Simulation summary

Mo3Ir3Ge2Si in P-6, #174 was studied in PET-OMat-S (machine-learned potential), where its elastic constant C44 equals 93.08 GPa.
Within MACE-MPA-0 (machine-learned potential), Fe2Pd in I4/mmm, #139 is found to have a formation energy of 0.01 eV per atom.
scandium orthoaluminate in Cm, #8 was studied in PBEsol, where its shear modulus (Hill average) equals 76.15 GPa, its Young's modulus (Hill average) equals 191.0 GPa, its Poisson's ratio (Hill average) equals 0.254, its longitudinal speed of sound in a polycrystal equals 7.770 km/s and its transverse speed of sound in a polycrystal equals 4.460 km/s. In experiments on ScAlO3 (perovskite, Pnma), the shear modulus is 140 GPa (isotropic aggregate value), the longitudinal speed of sound is 10.08 km/s (isotropic aggregate value) and the transverse speed of sound is 5.72 km/s (isotropic aggregate).
Within HSE06@PBE, Mg2SnSiN4 in I-4, #82 (under uniaxial strain of -0.8% in the [001] direction) is found to have a theoretical band gap of 3.22 eV.
Within PBE, Ag9InSn2 in P-6m2, #187 (+1.2% (11-20) biaxial strain) is found to have a lattice constant a of 3.113 Å, a lattice constant c of 29.16 Å, a density of 9.108 g/cm³, a mean distance to the nearest neighbour of 2.948 Å, a shortest distance from Ag to its first shell of neighbours of 2.913 Å and a longest distance from Ag to its first shell of neighbours of 3.153 Å.
Within PET-OMat-S (machine-learned potential), SiGe5N8 in Pm, #6 (+0.75% (010) biaxial strain) is found to have an energy relative to the unstrained cell of 1.749 meV/atom and a mean in-plane stress, positive in tension of 3.006 GPa.
Within LDA, c-zirconium(IV) oxide (under 6 GPa) is found to have a theoretical smallest direct gap of 3.780 eV. Measurements on ZrO2 (monoclinic, P21/c) at ambient pressure find a smallest direct gap of 5.3 eV (electron energy loss spectroscopy).
Sn4Ge9Pb3 in P3m1, #156 was studied in PBEsol, where its density equals 6.296 g/cm³, its mean distance to the nearest neighbour equals 2.612 Å, its lattice constant a equals 4.290 Å, its lattice constant c equals 28.95 Å and its mean distance from the Pb site to its 4 nearest neighbours equals 2.761 Å.
MgZn3O4 in P3m1, #156 was studied in PBE, where its elastic constant C33 equals 186.2 GPa and its elastic constant C44 equals 39.78 GPa.
NaLiAsPN4 in I-4, #82 was studied in LDA, where its electron effective mass equals 0.54 electron masses.
Within PBEsol, spinel CdGa2O4 in Fd-3m (+1% biaxial strain in the (001) plane, other dimensions held) is found to have a lowest optical phonon at the zone centre (negative if imaginary) of 126.1 cm⁻¹, a mean electronic relative permittivity of 4.680 and a long-wavelength refractive index (mean over directions) of 2.163.
BaNb3O6 in R3m, #160 was studied in PBEsol, where its density of states within about 0.2 eV of the Fermi level equals 0.335 states/eV per atom.
ZrSiC2 in P3m1, #156 (under uniaxial strain of +1% in the [1-100] direction) was studied in PBE, where its mean transverse strain equals -0.235 %.
NbW3S8 in Pmm2 (+0.5% biaxial strain in the (010) plane) was studied in PBE+D3(BJ) (remark: doubtful), where its density of states within about 0.4 eV of the Fermi level equals 0.229 states/eV per atom.
Within GFN1-xTB (tight binding), ZrSi7C8 in P3m1 is found to have a volume of 12.0 Å³ per atom.
Within PBEsol, BaSrZr2O6 in Amm2, #38 (remark: without LO-TO splitting) is found to have a highest zone-center phonon of 752 cm⁻¹.
diantimony tritelluride in Pnma, #62 was studied in r2SCAN+D3(BJ), where its formation energy equals -0.10 eV per atom. When Sb2Te3 (rhombohedral, R-3m) is measured, the formation enthalpy is -56.5 kJ/mol (298 K).
La2AuAlSe5 in P3m1, #156 was studied in LAK (remark: doubtful: the gap is so narrow that the bands may be crossed or inverted), where its theoretical smallest direct gap equals 0.073 eV.
SnTiMoTe6 in Cm (+1% biaxial strain in the (001) plane) was studied in rev-vdW-DF2, where its volume equals 27.9 Å³ per atom.
Within PBE, CsCl-type CoGa is found to have a volume of 12.0 Å³ per atom. When it is measured, the volume is 11.98 Å³/atom (diffraction).
Within PBE+D3(BJ), AlB2As3 in P-3m1, #164 (under 1.5 GPa) is found to have a lattice constant a of 3.344 Å, a lattice constant c of 19.58 Å, a density of 4.788 g/cm³, a mean distance to the nearest neighbour of 2.074 Å, a shortest distance from Al to its first shell of neighbours of 2.108 Å and a longest distance from Al to its first shell of neighbours of 2.108 Å.
Sn2Ge2STe3 in Cm (+1% biaxial strain in the (010) plane) was studied in LDA, where its theoretical band gap equals 0.41 eV.
Within PBE, YSc2AlN4 in Pm, #6 is found to have a theoretical band gap of 1.62 eV.
Within HSE06@PBE, antifluorite Rb2S in Fm-3m is found to have a theoretical band gap of 2.86 eV.
Within PBE, Sc2LuAlO6 in R3, #146 is found to have an electron effective mass of 2.03 electron masses.
Within PBEsol, FeNiB2 in Pmc21 (+1.6% uniaxial strain along [010], other dimensions held) (remark: doubtful) is found to have a density of states within about 0.2 eV of the Fermi level of 0.239 states/eV per atom.
Within PBEsol, Bi2RuFeO6 in R3 is found to have a density of states within about 0.2 eV of the Fermi level of 0.703 states/eV per atom, a spin polarisation near the Fermi level of 30.68 % and a largest spin moment on one atom of 3.662 μB.
NaCl-type strontium monoxide was studied in MACE-MPA-0 (machine-learned potential), where its longitudinal speed of sound in a polycrystal equals 5.742 km/s, its transverse speed of sound in a polycrystal equals 3.397 km/s and its elastic Debye temperature equals 431.1 K. Experiment gives SrO (Fm-3m) a longitudinal speed of sound of 5.674 km/s (rock salt, single crystal, 300 K, Hill average from single-crystal constants, ultrasonic pulse), a transverse speed of sound of 3.43 km/s (rock salt, single crystal, 300 K, Hill average from single-crystal constants, ultrasonic pulse) and a Debye temperature of 438.5 K (rock salt, 296 K, from elastic constants, Hill average of single-crystal elastic constants, ultrasonic pulse).
Within PBEsol, CaTi2S4 in Imma is found to have a density of states within about 0.4 eV of the Fermi level of 0.639 states/eV per atom, a spin polarisation near the Fermi level of 55.41 %, a largest spin moment on one atom of 0.777 μB and an energy relative to the P2/m structure of 224.9 meV/atom.
Co2AgCu in P-6m2, #187 was studied in SevenNet-0 (machine-learned potential), where its lowest optical phonon at the zone centre (negative if imaginary) equals 52.96 cm⁻¹.
Zn6WO8 in Fm-3m (at 8 GPa) was studied in r2SCAN+rVV10, where its volume equals 10.2 Å³ per atom.
SrSnNCl in R3m was studied in PBEsol, where its formation energy equals -0.97 eV per atom.